Computed values

La2Au4GaSb in R-3m, No. 166, -1.2% biaxial strain in the (10-10) plane by DFT-PBEsol -> strain normal to the (10-10) plane 2.280 %
SnSi7 in R3 by GFN1-xTB (tight binding) -> volume 20.5 Å³ per atom
CuCo3Cr4O12 in R3, No. 146 by PBE+U -> formation energy -1.66 eV per atom
WMo3Te8 in Pmm2, +2% biaxial strain in the (010) plane by HSE06@PBE -> theoretical smallest direct gap 1.221 eV
Ag2BaSnS4 in C2/m, No. 12 by DFT-PBE (remark: doubtful) -> density of states within about 0.2 eV of the Fermi level 0.251 states/eV per atom
MgMn4O8 in F-43m, No. 216 by MACE-MPA-0 (machine-learned potential) (remark: without LO-TO splitting) -> highest zone-center phonon 564 cm⁻¹
tetragonal LaOF in P4/nmm, No. 129 by DFT-PBE (remark: doubtful) -> birefringence (extraordinary less ordinary index) -0.097
MnFeCoNi in Pmm2, No. 25 by MEAM (force field) -> bulk modulus 187 GPa
Al3PAsSb in P3m1, No. 156 by PET-OMAD-S (machine-learned potential) -> elastic constant C44 30.11 GPa, Poisson's ratio (Hill average) 0.280, Vickers hardness (empirical estimate) 4.936 GPa, longitudinal speed of sound in a polycrystal 5.476 km/s, transverse speed of sound in a polycrystal 3.026 km/s, elastic Debye temperature 348.4 K
inverse Heusler Mn2CoAl in F-43m by r2SCAN+rVV10 -> magnetic moment 2.01 μB per atom; vs measured: saturation moment per atom = 0.487 μB (inverse Heusler, arc-melted)
hexagonal ZnTe in P63mc, No. 186, +1% biaxial strain in the (0001) plane by DFT-PBE (remark: without LO-TO splitting) -> highest zone-center phonon 167 cm⁻¹; vs measured: unstrained ZnTe (zinc blende, F-43m): highest zone-centre phonon = 177 cm⁻¹ (single crystal, 300 K, off-resonance Raman)
CsCl-type CsI in Pm-3m, No. 221 by PBE0@PBE -> theoretical band gap 5.36 eV; vs measured: band gap = 6.2 eV
TaNbC in P3m1, +4.5% biaxial strain in the (10-10) plane by DFT (LDA) (remark: doubtful: the k-mesh, or the interpolation on it, may be too coarse) -> density of states within about 0.2 eV of the Fermi level 0.330 states/eV per atom
SbTaSe4 in P-6m2, -3% biaxial strain in the (0001) plane by PBE+D3(BJ) -> volume 22.2 Å³ per atom
CdSiO2 in P-6m2 by rev-vdW-DF2 -> formation energy -1.47 eV per atom
AlNO4 in P3121, No. 152 by MACE-MPA-0+D3(BJ) (machine-learned potential) -> lowest optical phonon at the zone centre (negative if imaginary) 84.13 cm⁻¹
CoSi2 in P6/mmm by DFT-r2SCAN -> density of states within about 0.2 eV of the Fermi level 0.981 states/eV per atom, mean Fermi velocity 3.125 10⁵ m/s, spin polarisation near the Fermi level -54.85 %, largest spin moment on one atom 1.383 μB
WTiSi4 in Cmme by PET-OMAD-S (machine-learned potential) -> lowest optical phonon at the zone centre (negative if imaginary) 98.11 cm⁻¹
HfTa2TiSi4 in R3m, No. 160 by DFT-r2SCAN -> formation energy -0.29 eV per atom
Al2B3N5 in R3m, No. 160 by DFT-r2SCAN -> formation energy -1.14 eV per atom
SbAlNP in P3m1, on the lattice of GaAlNP by DFT-PBEsol -> lowest optical phonon at the zone centre (negative if imaginary) 49.31 cm⁻¹
Li2MnV3O8 in R3m, No. 160, at 4 GPa by PW91 -> electron effective mass 1.67 electron masses
CdZnSeTe in Pmm2, No. 25, +1% biaxial strain in the (001) plane by rSCAN -> theoretical smallest direct gap 1.208 eV
KAsO2 in R-3m, No. 166 by DFT-r2SCAN -> hole mass (harmonic mean over directions) 1.891 m_e
CuSn in P63/mmc, on the lattice of AuSn by PET-OMat-S (machine-learned potential) -> elastic constant C44 15.39 GPa, Poisson's ratio (Hill average) 0.297, longitudinal speed of sound in a polycrystal 3.023 km/s, transverse speed of sound in a polycrystal 1.623 km/s, elastic Debye temperature 187.4 K
Na4Ga4SSe7 in P3m1 by r2SCAN+D3(BJ) -> volume 25.6 Å³ per atom
NiAsS3, sheet, on the lattice of NiPS3 by MS2 -> largest spin moment on one atom 1.445 μB
FeAl2O4 in I41/amd, No. 141 by DFT-r2SCAN -> magnetic moment 0.00 μB per atom
SnBi in Pm-3m by PET-OMat-S (machine-learned potential) -> formation energy 0.14 eV per atom
tetragonal Tl2Ba2CuO6 by PET-OMAD-S (machine-learned potential) -> volume 15.6 Å³ per atom; vs measured: Tl2Ba2CuO6 (Cmce): volume = 15.87 Å³/atom (diffraction)
NbVMoO8 in Cm, No. 8, +1% uniaxial strain along [001] by DFT-r2SCAN -> hole mass (harmonic mean over directions) 2.099 m_e, energy relative to the unstrained cell 0.335 meV/atom, uniaxial stress, positive in tension 1.136 GPa
K2NiTe2O6 in R-3m by PBE+U -> lattice constant a 5.837 Å, lattice constant c 19.08 Å